First-principles data

[SevenNet-l3i5 (machine-learned potential)] Ta2Ag2C [No. 166]: formation energy from the elements = -0.24 eV per atom
[HISS] MnCo [No. 62]: average volume per atom = 9.7 Å^3/atom
[rVV10] SrSnS2 [No. 38] (remark: without LO-TO splitting): highest phonon wavenumber at q = 0 (without LO–TO splitting) = 274 cm-1
[optB88-vdW] MgHg2ZnTe4 [No. 25], -2% uniaxial strain along [001]: calculated bandgap energy = 0.37 eV
[PBEsol+D3(BJ)] C14H8S6 [No. 14]: electron effective mass m* = 2.46 m0
[MS-PBEl] B2 PdAl [No. 221], +0.8% biaxial strain in the (001) plane: calculated bandgap energy = 0.00 eV
[HSE12] Lu3ScGe4 [Cm], -1% biaxial strain in the (010) plane (remark: doubtful: the average over energy may be far from the value at the Fermi level itself, and can even change the other way): DOS near EF (about ±0.2 eV) = 0.345 states/eV per atom
[PBEsol+DMFT] VCrFe4Pt18 [No. 139], -0.8% biaxial strain in the (001) plane (remark: not the ground state): largest paramagnetic-state d-shell local moment at long times = 3.469 μ_B, largest instantaneous d-shell magnetic moment = 3.717 μ_B
[optB86b-vdW] Ni6Zn2N [No. 123]: calculated bandgap energy = 0.00 eV
[HSE06+D3] HgGaBr4 [No. 2], +3% biaxial strain in the (001) plane: calculated bandgap energy = 3.47 eV
[SevenNet-l3i5 (machine-learned potential)] InGa5AsSb5 [No. 156] (remark: without LO-TO splitting): highest phonon wavenumber at q = 0 (without LO–TO splitting) = 220 cm-1
[HSE06 hybrid DFT] YRh4Si6 [No. 121]: calculated bandgap energy = 0.00 eV
[DFT (PBEsol)] LiAgNaTaTe4 [No. 16] (remark: doubtful): harmonic mean of the directional hole effective masses = 0.831 m0
[HSE12s] SrAu2 [No. 191], on the lattice of BaAu2: calculated bandgap energy = 0.00 eV
[DFT (PBEsol)] Ba2Mg5Si3 [No. 99]: power reflection coefficient at 589 nm = 52.70 %, index of refraction at 589 nm = 3.837, extinction coefficient κ (λ = 589 nm) = 3.009, index of refraction at 193 nm = 0.595, extinction coefficient κ (λ = 193 nm) = 1.777
[PET-OMat-S (machine-learned potential)] Mg3YLu2Co2Au [Amm2]: formation energy from the elements = -0.30 eV per atom
[HSE06 hybrid DFT] Mg2RuH6 [No. 225], -1% uniaxial strain along [111]: cell length a = 6.565 Å, theoretical density = 3.656 g cm⁻³, mean nearest-neighbour (NN) spacing = 1.811 Å, smallest first-neighbour distance of ruthenium = 1.667 Å, longest Ru bond length in the first coordination shell = 1.667 Å, mean strain normal to the load axis = 0.229 %
[r2SCAN+rVV10] TaPt3Se8 [C2/m], at 6 GPa: DOS near EF (about ±0.4 eV) = 0.313 states/eV per atom
[MACE-MPA-0 (machine-learned potential)] Mo2Nb2CN [No. 156]: lowest q = 0 optical phonon frequency ν_opt (minus sign if imaginary) = 55.66 cm-1
[AM05] MnCo3Al2 [No. 164], -1.5% uniaxial strain along [0001]: DOS near EF (about ±0.4 eV) = 0.630 states/eV per atom, spin polarisation in the vicinity of the Fermi level = 56.29 %, largest local magnetic moment (spin contribution) = 2.548 μ_B
[DFT-LDA] WSiC2 [No. 160], +1.6% uniaxial strain along [1-100], other dimensions held: DOS near EF (about ±0.2 eV) = 0.394 states/eV per atom, ⟨vF⟩ = 3.439 10⁵ m/s
[r2SCAN meta-GGA] U2SbN2 [No. 164] (remark: doubtful): incompressibility = 103 GPa
[HSE06+D3] C12H6N2O2S [No. 14]: calculated bandgap energy = 3.15 eV
[SCAN+rVV10] Co2GaGe [No. 225], +2.25% uniaxial strain along [111]: magnetization M = 0.37 μ_B/atom
[rMS-RPBEl] PdFeCl4 [No. 82], spins up-down-up-down (remark: doubtful): relative energy ΔE (FM start = 0) = 7.770 meV per Fe atom
[DFT (PBEsol)] WCo2Cu [No. 139], at 5 GPa: DOS near EF (about ±0.4 eV) = 0.640 states/eV per atom
[SevenNet-l3i5 (machine-learned potential)] Au2Ag3 [No. 139] (remark: without LO-TO splitting): highest phonon wavenumber at q = 0 (without LO–TO splitting) = 147 cm-1
[DFT (PBEsol)] NiGe (nickel germanide) [No. 194]: average volume per atom = 13.6 Å^3/atom; vs observed: NiGe (Pnma): volume = 13.40 Å³/atom (diffraction)
[N12] KUF6 [No. 148]: average volume per atom = 17.1 Å^3/atom
[r2SCAN meta-GGA] Pt3AuPd2Cu6 [I4mm], +1.5% biaxial strain in the (100) plane: average volume per atom = 13.7 Å^3/atom
[rVV10] CS14 [No. 166]: electron effective mass m* = 0.49 m0
[AM05] BaYLiTe3 [P21/m]: electron effective mass m* = 0.42 m0